Q: What does DFT-r2SCAN give for orthorhombic Co3Fe4NiPt4 [Imm2]?
A: The heat of formation is -0.2 eV/atom.

Q: What does vdW-DF give for the (100) face of tetragonal Ir3Zn [I4/mmm] (7.6 Å film)?
A: The E_vac − EF is 5.0 eV.

Q: What does TASK give for a Sb-on-In substitution in alpha-CuInSe2 (25% Sb)?
A: The calculated width of the largest electronic gap close to EF is 0.459 eV and the calculated E_LUMO − E_HOMO is 0.459 eV.
In the lab, undoped CuInSe2 (chalcopyrite, I-42d) shows a band gap of 1.04 eV.

Q: What does DFT-r2SCAN give for hexagonal Au3Ga2Pd3 [P-62m]?
A: The atomic volume is 16 Å³ per atom.

Q: What does r2SCAN+rVV10 give for a neutral Zr-site vacancy (next to 3 Si and 4 Zn) in orthorhombic SiZnZr2 [Amm2] (28-atom cell)?
A: The density of states within about 0.4 eV of the Fermi energy is 0.632 states/eV per atom.

Task: estimate the DFT-PBEsol result for a thin film exposing the (101) face of Ag2Cu3 (about 8 Å thick).
Answer: calculated band gap 0.0 eV

Q: What does r2SCAN+rVV10 give for a Mn-on-Te substitution in rhombohedral O3Te [R-3c] (6.25% Mn)?
A: The calculated width of the largest electronic gap close to EF is 1.433 eV and the calculated E_LUMO − E_HOMO is 0.000 eV.
In the lab, undoped O3Te (VF3-type rhombohedral (phase I, beta-O3Te), R-3c) shows a band gap of 3.25 eV (powder).

Task: estimate the DFT-HSE06 result for the (010) face of orthorhombic C5Ta2Ti3 [Immm] (4.4 Å film) (remark: doubtful: it includes the strain energy of another functional's geometry).
Answer: surface energy γ 2.0 J/m²